Formula	Space group	System	experiment	Functional	Computed band gap E_g [eV]
Sn₃GeSi₂N₈	Pm	at 6 GPa	-	DFT-PBEsol	1.31
titanium orthosilicate (TiSiO₄)	F4̄3m	-	-	DFT-PBE	4.14
Ag₃AsSe₃	R3c	-	-	DFT-PBEsol	0.40
hafnia (HfO₂)	Pca2₁	-	HfO2 (P21/c): band gap 5.9 eV	PBEsol0	6.73
indium phosphide (InP)	-	-	band gap 1.35 eV (300 K)	GW (G₀W₀@LDA)	1.00
HfSiC₂	R3m	+1% biaxial strain in the (0001) plane	-	GLLB-SC	2.44
Al4HfZrC5	R3m	-3% biaxial strain in the (11-20) plane, other dimensions held	-	DFT-PBE	0.00
Ga3AlN4	Pm	-	Al0.25Ga0.75N (alloy, amorphous): optical gap 4.1 eV (film, from transmission cutoff near 300 nm, UV-visible transmission)	GW (G₀W₀@PBE)	3.67
ordered CdSe₀.₇₅Te₀.₂₅	P3m1	-1.2% biaxial strain in the (0001) plane	-	DFT-HSE06	0.86
HfSnO₄	P4/mmm	-	-	DFT (LDA)	0.77
K₂TaNbO₆	R3m	+2.25% biaxial strain in the (0001) plane	unstrained KTa0.5Nb0.5O3 (alloy): band gap 3.6 eV	DFT (LDA)	2.40
CdCl2-type CoCl2	R-3m	+1.6% uniaxial strain along [11-20], other dimensions held	unstrained CoCl2 (R-3m): optical gap 3.35 eV (single crystal, charge-transfer absorption edge)	DFT-HSE06	4.19